crystal, space group, case, method, remark, theoretical band gap [eV], measured
CdAlS2Cl, "P2/m, no. 10", on the lattice of CdScS2Cl, WC, -, 0.75, -
ordered ZrS0.25Se1.5Te0.25, "P3m1, no. 156", -, GFN1-xTB (tight binding), doubtful: it relaxed to a cell whose proportions differ from the given one's by over 8%, 0.02, -
ordered In0.25Ga0.25Al0.5N, "Ama2, no. 40", -, PBE0@PBE, -, 3.65, -
wurtzite HgS, -, -, PBE0, -, 1.08, HgS (P3121): band gap = 2.1 eV (red form)
AgIn, "C2/m, no. 12", "-3.6% biaxial strain in the (001) plane, other dimensions held", PBEsol, -, 0.00, -
ordered Mg0.5Zn0.5O, "P3m1, no. 156", P3m1 order with 33% unlike pairs, HSE06@PBE, -, 3.40, "Mg0.5Zn0.5O (alloy): band gap = 4.5 eV (film, metastable solid solution)"
Cd6SSe2Te3, "P3m1, no. 156", -, PBE0, -, 1.72, -
BaSeS, Cc, -, HSE06@PBE, -, 1.90, -
ordered CdSe0.75Te0.25, "P3m1, no. 156", -, HSE06, -, 1.06, -
ScInAl2O6, "P-3m1, no. 164", +1% uniaxial strain along [11-20], PBEsol, -, 2.86, -
ordered Ta0.75Nb0.25NO, "Cm, no. 8", -, HSE06@PBE, -, 3.39, -
WSSe, "R3m, no. 160", at 3 GPa, HSE06@PBE, -, 1.06, "WSSe (R3m): optical gap = 1.84 eV (film, 1 layer, photoluminescence band centre)"
HfTi5N6, "P-6m2, no. 187", on the lattice of HfZr5N6, AM05, -, 0.00, -
ordered Cd0.5Zn0.5GeO3, "R3, no. 146", on the lattice of CdZnSn2O6, HSE06@PBE, -, 2.39, -
InAl3Sb4, Amm2, +2% uniaxial strain along [001], HSE06@PBE, -, 1.25, -
InGaO3, "R3c, no. 161", +1% biaxial strain in the (10-10) plane, PBE+D4, -, 1.62, "unstrained InGaO3 (β-Ga2O3 type, C2/m): band gap = 3.3 eV (approximate)"
ordered LiTa0.5Nb0.5O3, "Fm-3m, no. 225", at 2.5 GPa, PBE, -, 2.13, -
In2GaP3, "Imm2, no. 44", +2.25% shear strain between [010] and [100], PBEsol, -, 0.77, -
GeBi2Te4, "R-3m, no. 166", -, B3LYP, -, 1.35, band gap = 0.18 eV
ordered In0.125Ga0.125Al0.75N, "C2/m, no. 12", -, HSE06@PBE, -, 3.72, -
NiZnGa2, P-3m1, at 6 GPa, r²SCAN, -, 0.00, -
wurtzite Si0.5Ge0.5, "P63mc, no. 186", -, MS2, -, 0.83, "Si0.5Ge0.5 (alloy, amorphous): optical gap = 1.45 eV (film, hydrogenated a-Si,Ge:H, about 50 at.% Ge, glow discharge, Tauc plot)"
Pb6ZnSe7, "R-3m, no. 166", +1.2% uniaxial strain along [0001], PBE, -, 0.00, -
La2BiAlO6, "R-3, no. 148", -, WC, -, 1.94, -
ThGa, R-3m, -, PBEsol, -, 0.00, -
Se3Cl2, "P21/c, no. 14", +2.4% uniaxial strain along [100], HSE06@PBE, -, 2.37, -
cubic SrTiO3, "Pm-3m, no. 221", -, r2SCAN+rVV10, -, 2.19, band gap = 3.2 eV (298 K)
ordered Ta0.5Nb0.5NiAl2, "Cm, no. 8", at 7.5 GPa, PBEsol, -, 0.00, -
HfSiO4, C2/m, -, PBEsol, -, 4.85, HfSiO4 (amorphous): band gap = 6.0 eV
Na5LiS6, Amm2, "+2.4% biaxial strain in the (010) plane, other dimensions held", HSE06@PBE, -, 1.72, -
PbMnI4, R-3m, -, HSE06, -, 3.14, -
NaLiS2, P63/mmc, +3% biaxial strain in the (0001) plane, HSE06@PBE, -, 2.19, -